Simulation summary

Calculations on LuPdAs in F-43m with r2SCAN meta-GGA yield a volume of 20.4 Å³/atom. With r2SCAN meta-GGA, we obtain for mazorite (barium orthophosphate) a volume of 14.7 Å³/atom. Measurements on it find a volume of 14.54 Å³/atom (diffraction). With HSE06+D3, we obtain for rhombohedral Na3Cd2Cl7 in R-3m a volume of 25.3 Å³/atom. Calculations on C15 HfFe2 with DFT (PBE) yield a volume of 14.2 Å³/atom. With DFT (PBE), we obtain for monoclinic Cs6GaSb3 in P21/m a volume of 47.0 Å³/atom. Experimentally, Cs6GaSb3 (P21/m) has a volume of 44.01 Å³/atom (diffraction). With r²SCANh, we obtain for Y3CuSiS7 in P63 a volume of 20.1 Å³/atom. Calculations on tetragonal Hf4NiCu in I422 with DFT (PBE) yield a volume of 18.3 Å³/atom. Calculations on Ba5Bi3 in P63/mcm (no spin) with r2SCAN meta-GGA yield a volume of 45.5 Å³/atom.